| Crystal | Space group | System | Functional | Remark | Result | lab value |
|---|---|---|---|---|---|---|
| Sn4SiS4Se6 | P3m1 | - | evGW0@r²SCAN | - | theoretical smallest valence-to-conduction band gap at the same k-point 1.495 eV | - |
| MgCu2SiSeTe3 | Cm | +0.75% biaxial strain in the (001) plane | BLYP | - | theoretical smallest valence-to-conduction band gap at the same k-point 0.295 eV | - |
| CsMgAgS₂ | Cmme | - | r²SCAN+D3(BJ) | - | theoretical smallest valence-to-conduction band gap at the same k-point 2.729 eV | - |
| NaLaSnO₄ | P4/nmm | - | evGW0@r²SCAN | - | theoretical smallest valence-to-conduction band gap at the same k-point 4.515 eV | - |
| CuC4N3 | Ima2 | on the lattice of AgC4N3 | HSE06+D3 | - | theoretical smallest valence-to-conduction band gap at the same k-point 4.499 eV | - |
| CsTaOI3Br | P1 | - | HSE06+D3(BJ) | - | theoretical smallest valence-to-conduction band gap at the same k-point 2.076 eV; hole eff. mass (directional harmonic avg.) 0.798 m0; polycrystalline shear modulus in the Voigt-Reuss-Hill approximation 14.13 GPa; VRH-averaged elastic modulus E 34.13 GPa; polycrystalline Poisson's ratio ν (Hill average) 0.208 | - |
| CdGaSbSe | R3m | - | HSE12 | - | theoretical smallest valence-to-conduction band gap at the same k-point 1.270 eV | - |
| MgBeSi₂As₄ | I4̄ | - | HSE06 | - | theoretical smallest valence-to-conduction band gap at the same k-point 1.783 eV; hole eff. mass (directional harmonic avg.) 0.265 m0 | - |
| Al₂BP₂As | P3m1 | -0.5% biaxial strain in the (10-10) plane | evGW0@r²SCAN | - | theoretical smallest valence-to-conduction band gap at the same k-point 2.301 eV | - |
| InBiO₄ | C2/c | - | r²SCAN | doubtful: the gap is so narrow that the bands may be crossed or inverted | theoretical smallest valence-to-conduction band gap at the same k-point 0.113 eV | - |
| BaHgSe₂ | Amm2 | +2% uniaxial strain along [100], other dimensions held | Hartree-Fock | - | theoretical smallest valence-to-conduction band gap at the same k-point 7.399 eV | unstrained BaHgSe2 (Pmc21): band gap 1.56 eV (optical diffuse reflectance spectroscopy) |
| RbCdClBr2 | P21/m | +1.5% biaxial strain in the (001) plane, other dimensions held | HISS | - | theoretical smallest valence-to-conduction band gap at the same k-point 4.825 eV | - |